First-principles data

Within DFT (PBE), NdCoNi2B4 [Pm] is found to have a magnetic moment of 0.4 μ_B/atom.
Within DFT (PBE), As1 Li1 Ni1 O4 [I-4] is found to have a magnetic moment of 0.3 μ_B/atom.
Within optB88-vdW, ordered TaS0.75Se1.25 [Pm] ((001)-plane biaxial strain: -0.5%) is found to have a calculated energy gap of 0.0 eV.
H1 Li1 O6 P2 [R32] was studied in PBE+D3(BJ), where its calculated smallest direct gap equals 3.210 eV.
Al1 Ge1 La1 O6 Ti1 [F-43m] was studied in DFT (PBE), where its me* equals 0.44 m0.
Within HSE06 hybrid DFT, O3 Se3 Sr2 Ti2 [Cmmm] (remark: doubtful: the step to a band edge, which was taken from another method's bands, may not hold here) is found to have a calculated smallest direct gap of 0.922 eV.
rock salt boron nitride was studied in MACE-MPA-0 (machine-learned potential) (remark: doubtful: it includes the strain energy of another functional's geometry), where its formation energy equals 0.5 eV per atom. Measurements on BN (phase not stated) find a formation enthalpy of -252.4 kJ/mol (298 K).
TiTaNbRu9 [P4mm] was studied in r2SCAN meta-GGA, where its average DOS within approximately ±0.4 eV of the Fermi level equals 1.119 states/eV per atom.
ordered Al0.5Ga0.5As [P-4m2] was studied in DFT (PBE), where its average volume per atom equals 24 Å³ per atom.
Hf2 Nb1 O8 Zr1 [P-4m2] (P = 1.5 GPa) was studied in DFT (PBE) (remark: doubtful), where its average DOS within approximately ±0.4 eV of the Fermi level equals 0.262 states/eV per atom.
NbMo [Pm-3m] was studied in DFT-LDA, where its average volume per atom equals 16 Å³ per atom.
Within DFT (PBE), K1 O6 Y1 Zr2 [Amm2] is found to have a softest optical mode frequency at q = 0 (negative if unstable) of -63.20 1/cm.
Within PBE+D3(BJ), Cd1 P1 Te3 [C2/m] (remark: doubtful) is found to have a harmonic mean of the directional hole effective masses of 0.415 m0.
SnGe3 [P63mc] (+1% biaxial strain in the (0001) plane) was studied in DFT (PBEsol), where its softest optical mode frequency at q = 0 (negative if unstable) equals 37.79 1/cm.
MgCdZn4O6 [P2/m] was studied in mBJ, where its calculated energy gap equals 2.5 eV.
Within SCAN, ZB indium monophosphide ((001)-plane biaxial strain: +1%) is found to have an average volume per atom of 26 Å³ per atom. When unstrained InP (F-43m) is measured, the volume is 25.27 Å³/atom (diffraction).